With HSE06@PBE, we obtain for the (100) surface plane of In$_{2}$AlSb$_{3}$ (space group I$\bar{4}$m2, no. 119) (4.6 Å film) an electron affinity of 3.54 eV.

Experimentally, SiO2 (phase not stated) has an electron affinity of 0.9 eV. With GGA-PBE, we obtain for the (001) surface plane of low cristobalite (SiO$_{2}$) (10.7 Å film) an electron affinity of 4.50 eV.

With DFT-LDA, we obtain for the (001) surface plane of YN (space group Fm$\bar{3}$m, no. 225) (12.1 Å film) an electron affinity of 3.42 eV.

With WC, we obtain for a two-dimensional crystal of ZrSn$_{2}$Se$_{3}$S$_{3}$ (remark: doubtful) an electron affinity of 5.73 eV.

With GGA-PBE, we obtain for the (010) surface plane of SrTaNO$_{2}$ (space group Pmc2$_{1}$, no. 26) (11.5 Å film) an electron affinity of 3.65 eV.

Calculations on a sheet of WMoTe4 (space group Cm) (1 layer) with PBE+D3(BJ) yield an electron affinity of 3.58 eV.

Calculations on the (100) surface plane of CdSn$_{2}$O$_{3}$ (space group C2/m, no. 12) (9.1 Å film) with GGA-PBE yield an electron affinity of 2.94 eV.

In the lab, Ag2S (P21/c) shows an electron affinity of 3.66 eV. Calculations on the (100) surface plane of Ag$_{2}$S (space group P4$_{3}$2$_{1}$2, no. 96) (8.9 Å film) with DFT-LDA yield an electron affinity of 4.86 eV.

Calculations on the (110) surface of SiSn (space group F-43m) (10.7 Å film, hydrogen-capped) with DFT-LDA yield an electron affinity of 3.43 eV.

Calculations on a two-dimensional crystal of Ga$_{4}$TeSe$_{2}$S (space group P2/m, no. 10) (1 layer) with PBE+D4 (remark: doubtful) yield an electron affinity of 4.06 eV.

With GGA-PBEsol, we obtain for the (010) surface plane of InGaAlP$_{3}$ (space group Cm, no. 8) (5.9 Å film) an electron affinity of 4.96 eV.

Calculations on the (11$\bar{2}$0) surface plane of CdHgS$_{2}$ (space group P3m1, no. 156) (4.1 Å film) with rev-vdW-DF2 yield an electron affinity of 4.30 eV.

When PbTe (Fm-3m) is measured, the electron affinity is 4.6 eV (photoemission). With GGA-PBEsol, we obtain for the (001) surface plane of rock-salt PbTe (9.6 Å film) an electron affinity of 3.77 eV.

Calculations on a sheet of InGaS2 (space group P63mc) (3 layers) with r²SCAN+D3(BJ) (remark: doubtful) yield an electron affinity of 5.19 eV.

Calculations on the (010) surface of MgSnO2 (space group P21/m) (7.0 Å film) with PBE0@PBE yield an electron affinity of 2.23 eV.

In experiments on HgTe (F-43m), the electron affinity is 5.5 eV. Calculations on the (10$\bar{1}$0) surface plane of cinnabar HgTe (space group P3$_{1}$21, no. 152) (10.4 Å film) with GGA-PBEsol yield an electron affinity of 4.51 eV.